Calculated properties

Formula, Space group, experiment, Functional, Result
CaCuZnSn2, I-4m2, -, DFT (r2SCAN), average QTAIM atomic volume of Ca 15.5 Å³; average QTAIM atomic volume of Cu 18.0 Å³; average QTAIM atomic volume of Zn 17.8 Å³; average QTAIM atomic volume of Sn 30.0 Å³
YPd8Au2, "C2/m, no. 12", -, DFT (r2SCAN), lightness in the CIE L*a*b* color space 82; a* (CIELAB colour) 0.00; b* 3; chroma in the CIE L*a*b* colour space 3
Ga3AlN4, "Pm, no. 6", -, DFT (r2SCAN), elastic stiffness C46 0.6 GPa
La5AlS4, "I4/m, no. 87", -, r2SCAN+rVV10, plasma frequency 3.02 eV; square root of the mean-square Fermi velocity 4.91 ×10⁵ m/s; figure of merit ρ0λ 27.7 ×10⁻¹⁶ Ω m²; smallest principal plasma frequency 2.73 eV; largest principal plasma frequency 3.52 eV; ρ × λ (best axis) 21.0 ×10⁻¹⁶ Ω m²
YZnAl, "P-6m2, no. 187", -, DFT (r2SCAN), atomic volume 21 A^3/atom
ScZr2Pd2, P4/mbm, -, DFT (r2SCAN), nearest-neighbour Zr–Pd distance 2.76 Å; nearest-neighbour Sc–Pd distance 3.01 Å
AgCuAl2Se4, "I-42m, no. 121", -, DFT (r2SCAN), rigidity modulus 23.3 GPa; modulus of elasticity 62.6 GPa; Poisson's coefficient ν 0.34; theoretical density 4.88 g/cc; modulus of hydrostatic compression 66.3 GPa; elastic anisotropy index Aᵁ 0.75
Sc4PdGa3, Pmm2, -, DFT (r2SCAN), spectral reflectance R(λ) at 450 nm 42 %; spectral reflectance R(λ) at 550 nm 47 %; spectral reflectance R(λ) at 633 nm 56 %; spectral reflectance R(λ) at 650 nm 57 %
NiZnGe, "F-43m, no. 216", -, DFT (r2SCAN), average Bader charge of Ni -0.41 e; average Bader charge of Zn 0.39 e; average Bader charge of Ge 0.02 e
SrCaLaBiO6, "P-4n2, no. 118", -, DFT (r2SCAN), occupation n_5d per La atom 1.1; mean energy of the filled lanthanum 5d states measured from the valence band edge -2.00 eV; occupation n_4f per La atom 0.2; mean energy of the filled lanthanum 4f states measured from the valence band edge -0.96 eV; occupation n_6s per Bi atom 0.9; mean energy of the filled bismuth 6s states measured from the valence band edge -7.99 eV
CsK2Mg3H9, "R-3m, no. 166", -, DFT (r2SCAN), average QTAIM atomic volume of Cs 33.2 Å³; average QTAIM atomic volume of K 22.2 Å³; average QTAIM atomic volume of Mg 5.9 Å³; average QTAIM atomic volume of H 14.5 Å³
Mg3Pt3Zn2, "Immm, no. 71", -, DFT (r2SCAN), calculated bandgap 0.0 eV
Ti3In2Ga, "Cmmm, no. 65", -, DFT (r2SCAN), Vzz at the In nucleus -14.0 ×10²¹ V/m²; indium electric field gradient (EFG) asymmetry parameter 0.09; magnitude of e²qQ/h at the In site 262 MHz; highest nuclear quadrupole resonance frequency of indium 43.7 MHz; Vzz at the Ga nucleus -7.73 ×10²¹ V/m²; gallium electric field gradient (EFG) asymmetry parameter 0.09
La2Cu3AuAl4, "P-4m2, no. 115", -, DFT (r2SCAN), interband contribution to ε2 at 3 eV 9.1; interband contribution to ε2 at 5 eV 8.7
LaAg2GaGe, "P4/nmm, no. 129", -, DFT (r2SCAN), ε′(633 nm) -1.3; dielectric loss factor ε″ at 633 nm wavelength 15
SrCaCuO3, Imm2, -, DFT (r2SCAN), formation energy relative to the convex hull 20 meV atom⁻¹; energy of cohesion 5.06 eV/atom; theoretical density 4.92 g/cc
LaMg6Ge2, P4/mmm, -, DFT (r2SCAN), ρλ along the worst axis 26.0 ×10⁻¹⁶ Ω m²
Y4GePS2, P2/m, -, DFT (r2SCAN), elastic stiffness C44 70.6 GPa; elastic stiffness C55 70.2 GPa; elastic stiffness C66 59.1 GPa; elastic stiffness C15 -18.8 GPa; elastic stiffness C25 16.2 GPa; elastic stiffness C35 0.3 GPa
Ba12SrCa3Ru8O36, "P-3m1, no. 164", -, DFT (r2SCAN), Vzz at the Sr nucleus -6.61 ×10²¹ V/m²; strontium electric field gradient (EFG) asymmetry parameter 0.00; magnitude of e²qQ/h at the Sr site 48.8 MHz; highest nuclear quadrupole resonance frequency of strontium 8.13 MHz
PdVF6, "P-1, no. 2", -, hybrid DFT (HSE06), largest sphere-integrated Pd moment magnitude 1.48 μB; largest sphere-integrated V moment magnitude 0.77 μB
HfCo2Sn2, Pmmn, -, DFT (r2SCAN), average Bader charge of Hf 1.48 e; average Bader charge of Co -0.76 e; average Bader charge of Sn 0.02 e
CsRbMgPb, "Ama2, no. 40", -, r2SCAN shifted to the HSE06 gap, calculated optical absorption onset relative to Eg 0.48 eV; direct absorption onset at α = 10 μm⁻¹ 1.33 eV; direct contribution to the absorption coefficient at 589 nm 68 per μm; photovoltaic efficiency limit of a 0.5 μm film from direct optical transitions 1.5 %
Y6PtSe2S3, C2/m, -, DFT (r2SCAN), Y 4d contribution to N(EF) in states per eV per Y atom 0.69; Pt 5d contribution to N(EF) in states per eV per Pt atom 0.13; Se 4p contribution to N(EF) in states per eV per Se atom 0.071; S 3p contribution to N(EF) in states per eV per S atom 0.081
Nb2Cr3Ga, "R-3m, no. 166", -, DFT (r2SCAN), bulk modulus B0 221 GPa
Tl3P11, "Cm, no. 8", -, r2SCAN+rVV10, formation energy relative to the convex hull 81 meV atom⁻¹; energy of cohesion 3.26 eV/atom; theoretical density 4.72 g/cc; E_form (SOC) 0.050 eV/atom
Ca2Ni4As3P, "P-4m2, no. 115", -, DFT (r2SCAN), average QTAIM atomic volume of Ca 12.7 Å³; average QTAIM atomic volume of Ni 13.4 Å³; average QTAIM atomic volume of As 20.2 Å³; average QTAIM atomic volume of P 17.8 Å³
Ca7Tl3N2, "Cmmm, no. 65", -, DFT (r2SCAN), bare Drude plasma energy 3.31 eV; minimum Drude plasma frequency over polarization directions 1.92 eV; position of the lowest plasmon resonance 7.69 eV; solar absorptance at zero transmittance 55 %; luminous transmittance T_lum for a 10 nm thin film 37 %; width of the hyperbolic frequency range 0.67 eV
LaSc2Se4, "Cmcm, no. 63", -, DFT (r2SCAN), average Bader charge of La 1.80 e; average Bader charge of Sc 1.72 e; average Bader charge of Se -1.31 e
C21H15NO8, P1, "volume 10.15 Å³/atom (294 K, diffraction)", r2SCAN+rVV10, atomic volume 9 A^3/atom
C13H14Cl2N2Zn, P21/m, -, r2SCAN+rVV10, band gap pressure coefficient -121 meV/GPa; calculated band gap volume deformation potential 1.44 eV; calculated volume deformation potential of the minimum direct band gap 1.02 eV; modulus of hydrostatic compression 11.9 GPa
VAlGe, "Fdd2, no. 43", -, DFT (r2SCAN), average QTAIM atomic volume of V 12.5 Å³; average QTAIM atomic volume of Al 10.6 Å³; average QTAIM atomic volume of Ge 20.5 Å³
Ba2RuIrO6, "R-3m, no. 166", -, DFT (r2SCAN), largest magnetic moment from the spin density integrated over an atomic sphere 1.20 μB